BaSrTi2O6 (space group Pmm2), +0.75% uniaxial strain along [100]; vdW-DF-cx; electron effective mass: 0.57 m0
bilayer Ruddlesden-Popper Sr3Mo2O7; TPSS; density of electronic states g(E) within roughly 0.4 eV on either side of the Fermi level: 0.369 states/eV per atom
lanthanum boride LaB6 (space group Pm-3m); PET-OMat-S (machine-learned potential); average volume per atom: 10.2 Å³ per atom; vs observed: volume = 10.26 Å³/atom (diffraction)
ordered MoSe1.25Te0.75 (space group Cm); optB88-vdW; average volume per atom: 23.9 Å³ per atom